Calculated properties

At the DFT (r2SCAN) level, La5YAu4Cd2 (space group I4mm) (on the lattice of La5YAu4Zn2) (remark: without LO-TO splitting) shows a top optical phonon of 144 cm-1.
According to DFT (PBEsol), Rb₂TlKH₄ (space group Cmmm, #65) has an energy of formation of -0.03 eV/atom.
At the DFT (PBEsol) level, MgZr₃N (space group Pmmm, #47) shows a bulk modulus of 101 GPa.
According to HISS, SrNb₂Ir₂ (space group I4/mmm, #139) has a density of states within about 0.2 eV of the Fermi level of 0.437 states/eV per atom.
At the HSEsol level, ZrAuAl (space group P63/mmc) (+3% uniaxial strain along [11-20], other dimensions held) (remark: without LO-TO splitting) shows a top optical phonon of 329 cm-1.
At the DFT (PBEsol) level, La₂Sc₂Sn₂N (space group I4/mmm, #139) (remark: doubtful) shows a phonon-limited resistivity at 300 K of 97.2 μΩ cm.
At the DFT (PBEsol) level, PTe (space group I4/mmm) shows a lowest optical phonon at the zone centre (negative if imaginary) of 88.85 cm⁻¹.
At the PET-MAD-S 1.6+D3(BJ) (machine-learned potential) level, InBiCl₆ (space group P312, #149) shows an energy of formation of -1.32 eV/atom.
At the RPA@r²SCAN level, HgSnF6 (space group R-3) (remark: doubtful: it includes the strain energy of another functional's geometry) shows an energy of formation of -2.20 eV/atom.
According to PET-MAD-S 1.6 (machine-learned potential), AgH₃NBr (space group P2₁/m, #11) has a volume of 14.4 Å³/atom. In the lab, it shows a volume of 13.75 Å³/atom (100 K, diffraction).
According to r²SCAN-L, Hf₄AgCu (space group P4/mmm, #123) has an energy of formation of -0.11 eV/atom.
According to DFT (PBEsol), RhAl3 (space group P63/mmc) has an elastic constant C33 of 313.1 GPa, an elastic constant C44 of 53.04 GPa, a Poisson's ratio (Hill average) of 0.327, a longitudinal speed of sound in a polycrystal of 6.596 km/s, a transverse speed of sound in a polycrystal of 3.345 km/s and an elastic Debye temperature of 451.4 K.
According to DFT (r2SCAN), Al₃GaP₂AsSb (space group Pmm2, #25) has a mean electron mass of 0.28 m_e.
According to optPBE-vdW, Be₂ZnCdS₄ (space group Pm, #6) has an energy of formation of -0.99 eV/atom.
According to PET-OMat-S (machine-learned potential), Zr₃V₃Au₂ (space group R32, #155) has a volume of 18.0 Å³/atom.
According to HISS+SOC, RbAu₂PTe₄ (space group I222, #23) has a volume of 36.1 Å³/atom.